{"compound": "Pb5Bi2O2", "space_group": "No. 123", "method": "r2SCAN", "volume [Å³/atom]": 27}
{"compound": "SnGe5", "space_group": "No. 8", "system": "pressure: 1 GPa", "method": "r2SCAN", "volume [Å³/atom]": 24}
{"compound": "RuCoPbO6", "space_group": "No. 149", "system": "-2.25% [0001] uniaxial strain, lateral dimensions fixed", "method": "PBEsol", "net magnetic moment [μB/atom]": 0.1}
{"compound": "Mo3CrAl2C2", "space_group": "No. 156", "method": "PBEsol", "refractive index at 589 nm": 3.247, "refractive index at 193 nm": 2.013, "extinction coefficient at 193 nm": 2.848}
{"compound": "cinnabar (HgS)", "space_group": "P3221", "system": "+1.5% shear strain between [1-100] and [11-20]", "method": "GW (G0W0 from r2SCAN)", "computed smallest direct gap [eV]": 2.813, "experimental value": "unstrained HgS (P3121): band gap = 2.0 eV (red form)"}
{"compound": "ScRh5Sb", "space_group": "No. 123", "system": "using the ScPd5Sb cell parameters", "method": "HSE06", "computed band gap [eV]": 0.0}
{"compound": "Pb4CdTe5", "space_group": "I4/mmm", "method": "r2SCAN", "lattice constant a [Å]": 4.582, "lattice constant c [Å]": 32.05, "density [g/cm³]": 7.794, "mean distance to the nearest neighbour [Å]": 3.128}
{"compound": "Zr5S4", "space_group": "I4/m", "system": "at 20 GPa", "method": "r2SCAN", "change in volume [%]": -15.55}
{"compound": "ScIrCoSn", "space_group": "No. 216", "method": "r2SCAN", "net magnetic moment [μB/atom]": 0.3}
{"compound": "Fe3Pd", "space_group": "No. 71", "method": "MACE-MPA-0 (machine-learned potential)", "volume [Å³/atom]": 13, "experimental value": "Fe3Pd (Pm-3m): volume = 13.91 Å³/atom (diffraction)"}
{"compound": "C16H10ZnN4O2", "space_group": "P-1", "system": "at 4 GPa", "method": "r2SCAN", "remark": "doubtful", "mean electron effective mass [m_e]": 5.16}
{"compound": "BaSrHfS4", "space_group": "No. 65", "system": "+1% biaxial strain parallel to (001)", "method": "HSE06", "lattice constant a [Å]": 7.035, "lattice constant b [Å]": 15.56, "lattice constant c [Å]": 6.909, "density [g/cm³]": 4.669, "mean distance to the nearest neighbour [Å]": 2.647, "shortest distance from S to its first shell of neighbours [Å]": 2.462}